formula & symmetry & method & volume per atom [Å^3/atom] & expt. \\
\hline
monoclinic Gd$_{24}$InGa$_7$O$_{48}$ & Cm & DFT (r2SCAN) & 13.9 & - \\
Ba5Pa3Te12 & P-62m & DFT (r2SCAN) & 40.1 & - \\
orthorhombic ScNiB$_2$ & Pnma & DFT (r2SCAN) & 10.3 & - \\
tellurobismuthite (Bi$_2$Te$_3$) & - & r2SCAN+rVV10 & 35.2 & volume 33.87 Å³/atom (diffraction) \\
Sc4V2O9 & P-3c1 & r2SCAN+U & 11.2 & - \\
Ag2BeSnS4 & I-42m & hybrid DFT (HSE06) & 21.2 & - \\
4H-Ag & P6$_3$/mmc & DFT (r2SCAN) & 17.3 & volume 18.04 Å³/atom (diffraction) \\
tetragonal Na$_2$ZnV$_2$O$_7$ & P$\bar{4}$2$_1$m & DFT (r2SCAN) & 14.3 & - \\
monoclinic CuAlP$_2$S$_6$ & P2$_1$/c & r2SCAN+D4 & 20.0 & - \\
orthorhombic MnIrSi & Pnma & DFT (r2SCAN) & 14.2 & - \\
tetragonal ZnZrN$_2$ & I4$_1$/amd & DFT (r2SCAN) & 11.6 & - \\
orthorhombic Rh$_5$Sn & Cmmm & DFT (r2SCAN) & 14.7 & - \\
orthorhombic Sb(SeO$_4$)F$_3$ & P2$_1$2$_1$2$_1$ & HSE06+D3 & 14.8 & - \\
triclinic Bi$_8$Sb$_7$AsO$_{32}$ & P$\bar{1}$ & DFT (r2SCAN) & 12.9 & - \\
orthorhombic Sr$_3$Cu$_2$Ge$_3$ & Cmcm & DFT (r2SCAN) & 24.6 & - \\
rhombohedral Zr$_3$Co$_8$Cu & R3m & DFT (r2SCAN) & 13.4 & - \\
Ho3CrO6 & R-3 & r2SCAN+U & 13.2 & - \\
orthorhombic MgB$_7$ & Imma & r2SCAN+rVV10 & 7.8 & volume 7.95 Å³/atom (293 K, diffraction) \\
Ti7WN8 & Fm-3m & DFT (r2SCAN) & 9.5 & - \\
rhombohedral MgTiF$_6$ & R$\bar{3}$ & DFT (r2SCAN) & 13.2 & - \\
trigonal AlGeTe$_3$ & P$\bar{3}$1m & DFT (r2SCAN) & 31.3 & - \\
tetragonal Be$_7$Sn$_9$As$_{16}$ & I$\bar{4}$ & r2SCANh & 23.0 & - \\
cubic CrAu$_3$ & Pm$\bar{3}$m & DFT (r2SCAN) & 17.1 & - \\
orthorhombic LuCoC$_2$ & Amm2 & r2SCAN+rVV10 & 11.2 & - \\